compound & symmetry & case & functional & remark & result & experiment \\
\hline
Mo$_2$CoNi & Pmmm, No. 47 & (110) facet, t$_{film}$ = 8.6 Å & DFT-PBE & - & mean distance to the nearest neighbour 2.543 Å; distance between the film's outermost nuclei 6.393 Å; shortest distance between two atoms 2.502 Å & - \\
GeIn$_2$Te$_4$ & - & neutral point defect V$_{\mathrm{Te}}$ (6-fold site) in a sheet, 28-atom simulation cell & DFT-r2SCAN & doubtful: the cell's symmetry or starting geometry may have kept it from a lower structure & mean outward shift of the defect site's first shell of neighbours 0.135 Å; largest shift of a host atom 0.303 Å & - \\
Mg$_2$ZnO$_3$ & P2$_1$/m, No. 11 & - & RPBE & - & energy of formation -2.1 eV per atom & - \\
Lu$_3$AlO$_6$ & Cm, No. 8 & - & MACE-MPA-0 (machine-learned potential) & - & shear modulus (Hill average) 48.85 GPa; Young's modulus (Hill average) 120.2 GPa; highest zone-centre vibration of the computed cell 733.1 cm⁻¹; Poisson's ratio (Hill average) 0.231; longitudinal speed of sound in a polycrystal 4.189 km/s; transverse speed of sound in a polycrystal 2.479 km/s & - \\
WMoSe$_4$ & P-6m2, No. 187 & - & DFT-HSE06 & - & calculated widest gap near the Fermi level 1.281 eV; calculated gap between filled and empty levels 1.281 eV & Mo0.5W0.5Se2 (monolayer, P63/mmc): optical gap 1.65 eV (monolayer, 12 K, photoluminescence) \\
TaMoSe$_4$ & Cm, No. 8 & 2D slab, 1-layer & MS2 & doubtful: it includes the strain energy of another functional's geometry & energy of formation -0.7 eV per atom & - \\
PdNiGe$_2$ & Pmc2$_1$, No. 26 & (010) facet, t$_{film}$ = 5.9 Å & DFT-r2SCAN & - & work function 4.2 eV & - \\
Ti$_2$CN & R-3m, No. 166 & (11-20) facet, t$_{film}$ = 9.0 Å & DFT-PBEsol & - & density of states within about 0.2 eV of the Fermi level 0.450 states/eV per atom & - \\
GeSb2Te4 & R-3m & (10-11) surface, 3.7 Å film & PET-OMat-S (machine-learned potential) & - & surface energy 0.3 J/m² & - \\
orthorhombic ZnSiN$_2$ & Pna2$_1$, No. 33 & point defect Ga$_{\mathrm{Si}}$, 12.5% Ga substitution & DFT-PBE & - & lattice constant a 5.325 Å; lattice constant b 6.337 Å; lattice constant c 5.101 Å; mean distance from the doped site to its 4 nearest neighbours 1.928 Å; change in volume per atom 1.808 % & - \\
fcc Ni & - & (001) facet, t$_{film}$ = 8.7 Å & DFT-PBE & doubtful & net moment 0.7 μB per atom & - \\
Sn3Ge3N8 & C2 & Sb substituting for Ge (site 1 of 2), 1 in 6 & DFT-r2SCAN & doubtful & calculated widest gap near the Fermi level 0.568 eV & - \\
fluorite-type AuGa$_2$ & - & (111) facet, t$_{film}$ = 7.2 Å & PBE+D3(BJ) & - & density of states within about 0.2 eV of the Fermi level 0.381 states/eV per atom & - \\
WMoGe$_2$Si$_2$ & P4mm, No. 99 & neutral point defect V$_{\mathrm{W}}$, relative to the pure elements, supercell of 24 atoms & PET-MAD-S 1.6 (machine-learned potential) & - & defect formation energy 2.7 eV & - \\
GaAl3Sb2As2 & Pm & - & PET-MAD-S 1.6 (machine-learned potential) & - & energy of formation -0.4 eV per atom & - \\
GaBNP & R3m, No. 160 & (11-20) facet, t$_{film}$ = 6.4 Å & DFT-PBE & - & surface energy 1.2 J/m² & - \\
InGaSbBi & R3m, No. 160 & neutral point defect V$_{\mathrm{In}}$, relative to the pure elements, supercell of 28 atoms & r2SCAN+D4 & doubtful: it includes the strain energy of another functional's geometry & defect formation energy 1.2 eV & - \\
ZrGeO4 & I41/a & (001) surface, 7.9 Å film & DFT-r2SCAN & - & mean distance to the nearest neighbour 1.833 Å; distance between the film's outermost nuclei 7.070 Å; shortest distance between two atoms 1.777 Å & - \\
wurtzite GaP & - & (10-10) facet, t$_{film}$ = 10.1 Å & DFT-PBE & - & ionization potential 5.3 eV & GaP (F-43m): ionisation energy 6 eV (approximate) \\
MgZnO$_2$ & R3m, No. 160 & (11-20) facet, t$_{film}$ = 4.9 Å & DFT-PBE & - & electron affinity 3.4 eV & - \\
Cd2SSe & P4/mmm & - & PBE+D3 & doubtful & density of states within about 0.4 eV of the Fermi level 0.109 states/eV per atom & - \\
BN & P-6m2 & sheet, 1 layer & DFT-PBEsol & - & calculated band gap 4.6 eV & BN (P-6m2): optical gap 5.83 eV (film, 1 layer, UV-vis absorption) \\
HfZrSi2O8 & I-4 & F substituting for O (site 1 of 2), 1 in 16 & DFT-PBE & - & substitution energy 2.1 eV & - \\
Hf & - & (11-20) film, about 10 Å thick, with Zr for the outermost Hf & DFT-PBEsol & doubtful & density of states within about 0.2 eV of the Fermi level 0.867 states/eV per atom & - \\